Calculated properties

- TiNi5 in P63/mmc: GGA-PBEsol atomic volume 11 Å3/atom
- kesterite-type ZnCu₂GeTe₄, under 4.5 GPa: vdW-DF2 atomic volume 28 Å3/atom
- In₅AuSc in P4/mmm, no. 123: HSE atomic volume 24 Å3/atom
- ordered Hg₀.₇₅Zn₀.₂₅Se in Amm2, no. 38, (100)-plane biaxial strain: +0.5%: PET-MAD-S 1.6 (machine-learned potential) atomic volume 28 Å3/atom
- Mo₄N₃ in I4/mmm, no. 139: r²SCAN atomic volume 11 Å3/atom
- Li7Cu in Fmmm: HSE atomic volume 18 Å3/atom
- Mn₂₃C₆ in Fm3̄m, no. 225, under 1.5 GPa: CHGNet 0.3.0 (machine-learned potential) atomic volume 10 Å3/atom; vs experiment: Mn23C6 (Fm-3m) at ambient pressure: volume = 10.25 Å³/atom (298 K, diffraction)
- TiPt7 in I4/mmm, -0.5% biaxial strain in the (001) plane: PET-OMat-S (machine-learned potential) atomic volume 15 Å3/atom
- TiSi₂O₆ in C2, no. 5: r²SCAN atomic volume 14 Å3/atom
- AlIn₂P₂As in Cm, no. 8: GGA-PBEsol atomic volume 24 Å3/atom
- Ca5In in C2/m: PET-OMat-S (machine-learned potential) atomic volume 38 Å3/atom
- magnesium orthostannate in C2/m, no. 12, +1.5% [100] uniaxial strain: rigid-ion Morse (force field) atomic volume 12 Å3/atom
- Ga₂Cu₃Ni₃ in Pmmm, no. 47: r²SCAN atomic volume 12 Å3/atom
- Sn6Pb2O in P-3m1: GGA-PBEsol atomic volume 25 Å3/atom
- C₁₀H₆Br₂AgI₄N₂ in P1̄, no. 2: r²SCAN+D3(BJ)-ATM atomic volume 18 Å3/atom
- ordered MgSb₀.₅As₁.₅ in Cmc2₁, no. 36, under 0.5 GPa: r²SCAN atomic volume 27 Å3/atom